First-principles data

Crystal; Space group; Case; experiment; Functional; Remark; Result
cubic FeSbY3; #221; -; -; HSE06; -; lowest optical phonon at the zone centre (negative if imaginary) 73.40 cm⁻¹
rhombohedral BaPbTe2; #160; -; -; SCAN; -; formation energy -1.13 eV/atom
tetragonal AgAlTa; #129; -; -; r2SCAN+SOC; -; formation energy -0.07 eV/atom
TeO2; Fdd2; +3% biaxial strain in the (001) plane; unstrained TeO2 (P41212): volume 14.66 Å³/atom (diffraction); PET-MAD-S 1.6 (machine-learned potential); -; volume 16.4 Å³/atom
Ag2CdSiSeTe3; Cm; -1.2% biaxial strain in the (100) plane; -; PET-OMat-S (machine-learned potential); -; lowest optical phonon at the zone centre (negative if imaginary) 27.18 cm⁻¹
LuMo5; P4/mmm; -; -; HSE06; -; volume 16.8 Å³/atom
Cr2N; P63/mmc; -; Cr2N (P-31m): band gap 0 eV (metallic, no gap); LDA; -; calculated band gap 0.00 eV
cubic FeIr7; #225; under an applied pressure of 15 GPa; -; HISS; "not the ground state; without LO-TO splitting"; highest zone-center phonon frequency 243 cm-1